DFT results

* As2S2Se in R3m, +1% biaxial strain in the (0001) plane, other dimensions held: DD-RSH-CAM calculated band gap 0.90 eV; vs experiment: unstrained As2S2Se (amorphous): optical gap = 1.79 eV (298 K, glass; edge at 15% transmission, 0.178 cm thick (absorption about 8 cm-1), optical transmission)
* barium yttrium oxide Ba3Y4O9 in R3, No. 146, +1.2% biaxial strain in the (0001) plane: hybrid DFT (HSE06) calculated band gap 4.87 eV; vs experiment: unstrained Ba3Y4O9 (R3): band gap = 5.59 eV (powder, diffuse reflectance)
* C12H12N2Te2 in P-1, No. 2, -1.5% uniaxial strain along [001]: HSE06+D3(BJ) calculated band gap 2.15 eV
* GdBiSO2 in Cm, No. 8: SCAN0 calculated band gap 3.21 eV
* Hf6RuTeSe in P-6, No. 174: DFT (r2SCAN) calculated band gap 0.00 eV
* Nb7Cu in I4/mmm: DFT (r2SCAN) calculated band gap 0.00 eV
* Ca8Sn3GeP8 in P1, No. 1: hybrid DFT (HSE06) calculated band gap 1.03 eV
* intermetallic NbVPd10 in C2/m, No. 12: DFT (PBEsol) calculated band gap 0.00 eV
* AgZnGaS3 in Cm, -2% biaxial strain in the (001) plane: r2SCANh calculated band gap 1.92 eV
* carbon tetrafluoride phase II, at 1.5 GPa: DSH calculated band gap 17.60 eV
* barium calcium titanium oxide BaCaTi2O6 in Pmm2, No. 25, +1.2% biaxial strain in the (100) plane: PBE0+SOC calculated band gap 4.66 eV
* gamma-Au9In4, +3% biaxial strain in the (001) plane: AM05 calculated band gap 0.00 eV